Ga4As3P (P-43m, cubic)
functional: GW (G₀W₀@PBE)
calculated band gap: 1.22 eV
experiment: Ga4As3P (alloy, F-43m): band gap 1.72 eV (film, photoluminescence)

(110) rock salt BaS surface, slab thickness = 11.2 Å
functional: PBEsol
ionization potential: 3.75 eV
experiment: BaS (cubic, Fm-3m): ionisation energy 4.9 eV (298 K, photoelectric threshold)

(100) AlIn2As3 surface (I-4m2, tetragonal), slab thickness = 4.2 Å
functional: HSEsol
calculated smallest direct gap: 2.295 eV

Sb4Se3Te3 (P1, triclinic), V_Sb (q = 0) (site 2 of 4), 30 atoms per supercell, pure elements as reference
functional: PBE+D3(BJ)
remark: doubtful
formation energy: 1.44 eV

Si3SnGe2 (Cm, monoclinic)
functional: r²SCAN
hole mass (harmonic mean over directions): 0.144 m_e

1H-CaAlSi (P-6m2)
functional: r²SCAN
density of states within about 0.2 eV of the Fermi level: 0.320 states/eV per atom
mean Fermi velocity: 6.867 10⁵ m/s

C49-TiSi2, Sb_Si (12-fold site), doped with 25% antimony
functional: PBEsol
density of states within about 0.4 eV of the Fermi level: 0.544 states/eV per atom

3R-TaS2 (R3m, rhombohedral), 2D sheet, 4 monolayers
functional: PBE+D3(BJ)
work function: 5.95 eV
experiment: TaS2 (P63/mmc): work function 5.6 eV

(010) PbAu2BaO4 surface (C2/m, monoclinic), slab thickness = 5.7 Å
functional: r²SCAN
density of states within about 0.2 eV of the Fermi level: 0.487 states/eV per atom

(100) rutile-type SiO2 surface, slab thickness = 10.5 Å
functional: LAK
electron affinity: 3.66 eV
experiment: SiO2 (amorphous): electron affinity 0.9 eV (300 K, approximate)

matlockite-type SrFI
functional: SevenNet-0+D3(BJ) (machine-learned potential)
remark: without LO-TO splitting
highest zone-center phonon: 261 cm-1

SnSSe (Cm, monoclinic), 2D sheet, 2 monolayers
functional: HSE06
remark: doubtful
electron affinity: 5.01 eV

1T-HfSe2 (P-3m1, trigonal), 2D sheet, 2 monolayers
functional: PBE0@PBE
electron affinity: 4.38 eV

BN (P-6m2, hexagonal), 2D sheet, 1 monolayer
functional: HSE06@PBE
ionization potential: 6.63 eV

Li2ClBr (P4/mmm), Pb substituting for Li (next to 2 Br and 4 Cl), 1 in 16
functional: PBE
lattice constant a: 3.756 Å
lattice constant c: 6.240 Å
mean distance from the doped site to its 6 nearest neighbours: 3.145 Å
change in volume per atom: 15.58 %

NbNO (I4_1md, tetragonal)
functional: PBE
lattice constant a: 3.928 Å
lattice constant c: 10.34 Å
density: 5.116 g/cm³
mean distance to the nearest neighbour: 1.935 Å
shortest distance between two atoms: 1.918 Å

InAl3C2O2 (P3m1, trigonal)
functional: SevenNet-0 (machine-learned potential)
shear modulus (Hill average): 49.73 GPa
Young's modulus (Hill average): 132.9 GPa
elastic constant C11: 212.0 GPa
elastic constant C12: 126.2 GPa
elastic constant C13: 86.02 GPa
elastic constant C33: 205.6 GPa

In3GaN4 (P3m1, trigonal), C_N (site 3 of 4), doped with 25% carbon
functional: PBEsol
remark: doubtful
net spin moment of the cell: 0.193 μB
largest spin moment on one atom: 0.109 μB

Bi2SSeTe (R3m, rhombohedral), 2D sheet, 2 monolayers
functional: PBE+D3(BJ)
cleavage energy: 0.41 J/m2

ScY2Cs6As3Se3 (P-62m, hexagonal)
functional: PBE0
calculated band gap: 0.95 eV

In2SeS (P-3m1), sheet, 2 layers
functional: HSE06@PBE
calculated smallest direct gap: 1.872 eV

(101) TlNi2S2 surface (I4/mmm, tetragonal), slab thickness = 7.1 Å
functional: LDA
remark: doubtful: it includes the strain energy of another functional's geometry
surface energy: 0.60 J/m2

SrMn2As2 (P-3m1), neutral Mn-on-As antisite, 30-atom cell
functional: PBEsol
remark: not the ground state; doubtful
density of states within about 0.4 eV of the Fermi level: 0.826 states/eV per atom
spin polarisation near the Fermi level: -12.27 %
net spin moment of the cell: 25.04 μB
largest spin moment on one atom: 2.746 μB

Pb3Si2C (I-4m2, tetragonal)
functional: PBE
density of states within about 0.4 eV of the Fermi level: 0.212 states/eV per atom

YLa (R3m, rhombohedral)
functional: PBE
formation energy: 0.00 eV/atom

W2MoCrN4 (P3m1), neutral W vacancy (site 1 of 2), 32-atom cell, from the pure elements
functional: PBE
remark: doubtful
formation energy: 0.23 eV

(001) Ti4HfN5 surface (Immm, orthorhombic), slab thickness = 7.6 Å
functional: PBE
work function: 3.01 eV

Sn3MoS8 (R-3m, rhombohedral), Sb_Sn, 1 of 6 replaced
functional: PET-OMat-S (machine-learned potential)
substitution energy: 0.34 eV

NiPtFeMo (P4mm, tetragonal)
functional: PET-OMat-S (machine-learned potential)
elastic constant C44: 134.7 GPa
Poisson's ratio (Hill average): 0.302
longitudinal speed of sound in a polycrystal: 5.335 km/s
transverse speed of sound in a polycrystal: 2.840 km/s
elastic Debye temperature: 396.6 K

(100) BiLaOSe2 surface (P4/nmm, tetragonal), slab thickness = 8.2 Å
functional: PBEsol
ionization potential: 4.96 eV

(100) MgO surface (P4_2/mnm, tetragonal), slab thickness = 5.6 Å
functional: AM05
ionization potential: 5.55 eV
experiment: MgO (rock-salt, Fm-3m): ionisation energy 6.7 eV ((100) face)

(100) Al2NiNb surface (I-4m2, tetragonal), slab thickness = 3.8 Å
functional: r²SCAN
remark: doubtful
density of states within about 0.2 eV of the Fermi level: 0.465 states/eV per atom